Calculated properties

1. caesium silver indium chloride double perovskite in Fm$\bar{3}$m, no. 225: PBE average volume per atom 30.5 Å^3/atom [experiment: volume = 28.68 Å³/atom (213 K, diffraction)]
2. monoclinic HfMoO$_5$ in C2, no. 5: PBEsol a 12.88 Å, unit-cell edge length b 4.875 Å, c-axis lattice parameter 5.555 Å, ρ 6.921 g/cc, mean NN distance 1.875 Å, interaxial angle β in the conventional cell 102.8 °
3. HfPbSi2O8 in Pmmm, at 7.5 GPa: PBE computed energy gap 0.61 eV
4. 3C-aluminium nitride: GW (G₀W₀@PBE) computed energy gap 4.77 eV [experiment: band gap = 5.34 eV (zincblende)]
5. Ba2CoMoO6 in Fm-3m, at 10 GPa: PBEsol average volume per atom 12.1 Å^3/atom [experiment: Ba2CoMoO6 (Fm-3m) at ambient pressure: volume = 13.22 Å³/atom (diffraction)]
6. trigonal copper indium oxide in P3m1, no. 156, P = 4 GPa: PBEsol+U computed energy gap 0.00 eV
7. indium(II) sulfide, two-dimensional crystal, biaxially strained in plane by +1.5%: PBEsol ionization energy 6.30 eV
8. tetragonal FNaNb$_4$O$_5$ in P4/mmm, no. 123, (001) in-plane biaxial strain of +1%: PET-OMAD-S (machine-learned potential) average volume per atom 13.0 Å^3/atom
9. rhombohedral Ag$_4$Cd$_2$InSn in R$\bar{3}$m, no. 166: PET-OMAD-S (machine-learned potential) ΔH$_f$ 0.00 eV per atom
10. WS2 in P42/mnm, on the lattice of SnS2: PBEsol DOS near E$_F$ (about ±0.2 eV) 1.247 states/eV per atom
11. Mg2Hg3O5 in Imm2: SevenNet-l3i5 (machine-learned potential) ΔH$_f$ -1.12 eV per atom
12. dyscrasite (Ag$_3$Sb) in Pmm2, no. 25, +2% uniaxial deformation along [001]: r²SCAN a 3.243 Å, unit-cell edge length b 4.674 Å, c-axis lattice parameter 5.222 Å, ρ 9.343 g/cc, mean NN distance 2.920 Å, shortest Ag–neighbor distance in the first coordination shell 2.892 Å [experiment: Ag3Sb (Pmm2): a = 3.008, b = 4.828, c = 5.214 Å (diffraction, on the paper's own axes); unstrained Ag3Sb (dyscrasite, Pmm2): density = 9.74 g/cm³]
13. MgNiFe4O8 in R3m, +3.38% shear strain between [11-20] and [0001]: PBE computed energy gap 0.00 eV [experiment: MgNiFe4O8 (alloy, Fd-3m): band gap = 1.85 eV (nanostructure, diffuse reflectance)]
14. rhombohedral AlAsGaSb in R3m, no. 160, (0001) in-plane biaxial strain of -1%: PBE average volume per atom 26.6 Å^3/atom
15. Cd2PCl in P3m1: PBE (remark: doubtful: it includes the strain energy of another functional's geometry) ΔH$_f$ -0.40 eV per atom
16. monoclinic PtSi$_4$Ti$_3$ in P2$_1$/m, no. 11: PET-MAD-S 1.6 (machine-learned potential) average volume per atom 14.8 Å^3/atom